DFT results

Task: estimate the vdW-DF-cx result for SbOBr (P4/nmm) (+3% biaxial strain in the (001) plane) (remark: doubtful: it relaxed to a cell whose proportions differ from the given one's by over 8%).
Answer: average volume per atom 20 Å3/atom

Task: estimate the rMS-RPBEl result for hexagonal Cr4AuGeC2 (P-6m2).
Answer: average volume per atom 11 Å3/atom

Task: estimate the MACE-MPA-0 (machine-learned potential) result for cubic HgIn2O4 (Fd-3m).
Answer: average volume per atom 15 Å3/atom

Q: What does PET-OMat-S (machine-learned potential) give for Al5As2Sb3 (R-3m) (+1% uniaxial strain along [0001])?
A: The average volume per atom is 22 Å3/atom.

Task: estimate the r2SCAN+SOC result for tetragonal Mg3NbIr4 (I4/mmm).
Answer: average volume per atom 15 Å3/atom

Q: What does GGA-PBEsol give for triclinic La4CoNi3O10 (P-1)?
A: The average volume per atom is 12 Å3/atom.

Task: estimate the rSCAN result for BeAg2GeTe3S (P1).
Answer: average volume per atom 26 Å3/atom

Task: estimate the GGA-PBEsol result for MgCs2SiTeSe3 (Cm).
Answer: average volume per atom 32 Å3/atom

Q: What does PET-OMAD-S (machine-learned potential) give for monoclinic Ti6C3N (C2)?
A: The average volume per atom is 12 Å3/atom.

Q: What does GGA-PBEsol give for hexagonal URuGa (P-62m) (uniaxial strain ∥ [0001]: +2.25%)?
A: The average volume per atom is 17 Å3/atom.

Task: estimate the rMS-RPBEl result for hexagonal NbAu2 (P6/mmm).
Answer: average volume per atom 17 Å3/atom
Experimentally, it has a volume of 16.69 Å³/atom (diffraction).

Q: What does r2SCAN+rVV10 give for triclinic C4H6N4O3Se2 (P-1) (pressurized to 3 GPa)?
A: The average volume per atom is 10 Å3/atom.

Q: What does r²SCAN give for cubic LaSn2TaO6 (Fm-3m)?
A: The average volume per atom is 16 Å3/atom.

Task: estimate the r²SCAN result for rhombohedral Ga4B3Sb7 (R3).
Answer: average volume per atom 24 Å3/atom

Q: What does MACE-MPA-0 (machine-learned potential) give for cubic MnAu2Sn (Fm-3m) (uniaxial strain ∥ [111]: +1.5%)?
A: The average volume per atom is 19 Å3/atom.

Task: estimate the rVV10 result for monoclinic AgSbS16F6 (C2/c) (pressurized to 1 GPa).
Answer: average volume per atom 20 Å3/atom
As measured, AgSbS16F6 (C2/c) at ambient pressure has a volume of 21.92 Å³/atom (diffraction).